Computed values

We ran PBEsol on ScInN2 (P4/mmm) (-1.5% uniaxial strain along [001]) (remark: doubtful) and found that its harmonic average of the effective mass of holes over crystal directions is 0.570 m_0.

We ran PBE on ordered K₀.₅Li₀.₅NbO₃ (R3m) (+1.6% biaxial strain in the (0001) plane, other dimensions held) (remark: doubtful) and found that its harmonic average of the effective mass of holes over crystal directions is 2.418 m_0.

When tetragonal WO₃ (P4/ncc) is calculated with GLLB-SC (remark: doubtful), the harmonic average of the effective mass of holes over crystal directions is 2.019 m_0.

When Cs₂PtC₂ (P3̄m1) (-2.25% biaxial strain in the (10-10) plane, other dimensions held) is calculated with r2SCAN (remark: doubtful), the harmonic average of the effective mass of holes over crystal directions is 0.308 m_0.

We ran r2SCAN on BaSrTi2O6 (Amm2) (at 8 GPa) (remark: doubtful) and found that its harmonic average of the effective mass of holes over crystal directions is 1.149 m_0.

When LiAgP₂S₆ (C2) (-0.5% biaxial strain in the (010) plane) is calculated with GLLB-SC (remark: doubtful), the harmonic average of the effective mass of holes over crystal directions is 1.037 m_0.

When La4CuAlO8 (C2/m) (-2.4% biaxial strain in the (010) plane) is calculated with PBE+U (remark: doubtful), the harmonic average of the effective mass of holes over crystal directions is 2.233 m_0.

When ordered Si₀.₅Ge₀.₅ (P2₁/m) (-1% biaxial strain in the (001) plane) is calculated with PBE, the harmonic average of the effective mass of holes over crystal directions is 0.143 m_0, the E(ε) − E(0) is 2.463 meV/atom and the average in-plane stress (tensile positive) is -1.789 GPa.

We ran RPBE+D3 on InBNAs (P6̄m2) (remark: doubtful) and found that its harmonic average of the effective mass of holes over crystal directions is 0.237 m_0.

We ran GLLB-SC on alpha-GeS (-2.4% biaxial strain in the (100) plane) and found that its harmonic average of the effective mass of holes over crystal directions is 0.355 m_0. Measurements on unstrained GeS (orthorhombic layered, Pnma) find a hole mass of 2.44 m_e (along c, 77 K, ARPES).

We ran WC on ordered In₀.₅Ga₀.₅P (P4̄m2) and found that its harmonic average of the effective mass of holes over crystal directions is 0.158 m_0.

When ordered Cd₀.₅Zn₀.₅GeO₃ (R3) is calculated with PW91 (remark: doubtful), the harmonic average of the effective mass of holes over crystal directions is 2.447 m_0.

We ran LDA on InNbO₄ (P4̄m2) (at 4 GPa) and found that its harmonic average of the effective mass of holes over crystal directions is 1.513 m_0.

We ran PBE+D3(BJ) on WMoS4 (Cm) (-3.6% biaxial strain in the (100) plane) and found that its harmonic average of the effective mass of holes over crystal directions is 0.889 m_0, its E(ε) − E(0) is 44.61 meV/atom and its average in-plane stress (tensile positive) is -11.97 GPa.

When SnGeO2 (P21/m) is calculated with SCAN, the harmonic average of the effective mass of holes over crystal directions is 0.594 m_0.

When KAlSiO4 (P31c) is calculated with r2SCAN (remark: doubtful), the harmonic average of the effective mass of holes over crystal directions is 1.893 m_0.

When ordered Ba₀.₅Sr₀.₅Hf₀.₅Zr₀.₅O₃ (Pmmm) is calculated with r2SCAN (remark: doubtful), the harmonic average of the effective mass of holes over crystal directions is 1.296 m_0.

When ordered LiTa₀.₅Nb₀.₅O₃ (R3) is calculated with RPBE, the harmonic average of the effective mass of holes over crystal directions is 1.978 m_0.

We ran PBEsol on tetragonal ZrO₂ (+3% uniaxial strain along [110], other dimensions held) (remark: doubtful) and found that its harmonic average of the effective mass of holes over crystal directions is 1.364 m_0.

When SrGeCO (P3m1) is calculated with LDA, the harmonic average of the effective mass of holes over crystal directions is 1.742 m_0.

We ran SCAN on HfSnO4 (Pmn21) (at 20 GPa) and found that its harmonic average of the effective mass of holes over crystal directions is 2.204 m_0.

We ran PBE on Li₄SiCO₆ (C2) (remark: doubtful) and found that its harmonic average of the effective mass of holes over crystal directions is 5.338 m_0.

When ordered MgGe₀.₅Si₀.₅N₂ (Pc) (-2% uniaxial strain along [100]) is calculated with LDA, the harmonic average of the effective mass of holes over crystal directions is 1.465 m_0, the E(ε) − E(0) is 3.573 meV/atom and the tension-positive uniaxial stress is -4.995 GPa.

When Hf₃Si₃N₈ (P6̄) is calculated with PBE, the harmonic average of the effective mass of holes over crystal directions is 3.397 m_0.

When xenotime-type LuAsO₄ is calculated with r2SCAN+rVV10, the harmonic average of the effective mass of holes over crystal directions is 2.622 m_0.

When alpha-quartz GeO₂ (+1.5% uniaxial strain along [1-100]) is calculated with PBE (remark: doubtful), the harmonic average of the effective mass of holes over crystal directions is 4.675 m_0.

We ran PW91 on ordered InGa₀.₅Al₀.₅O₃ (P6̄m2) (+1.5% shear strain between [0001] and [11-20]) (remark: doubtful) and found that its harmonic average of the effective mass of holes over crystal directions is 1.797 m_0.

We ran LDA on Zn7HgS8 (P3m1) and found that its harmonic average of the effective mass of holes over crystal directions is 0.402 m_0.

When RbGaO2 (Fd-3m) is calculated with LDA (remark: doubtful), the harmonic average of the effective mass of holes over crystal directions is 2.691 m_0.

When ordered ZnS₀.₅Se₀.₅ (P3m1) is calculated with mBJ, the harmonic average of the effective mass of holes over crystal directions is 0.607 m_0.

When Ga₃Al₃As₅Sb (Cm) (-1% biaxial strain in the (001) plane) is calculated with PBE, the harmonic average of the effective mass of holes over crystal directions is 0.133 m_0, the E(ε) − E(0) is 2.242 meV/atom and the average in-plane stress (tensile positive) is -1.444 GPa.

When R-phase BiFeO₃ (at 10 GPa) is calculated with PBE, the harmonic average of the effective mass of holes over crystal directions is 3.099 m_0 and the maximum local spin moment is 3.614 μB. Measurements on BiFeO3 (R3c) at ambient pressure find an ordered moment of 3.8 μB (for Fe, approximate).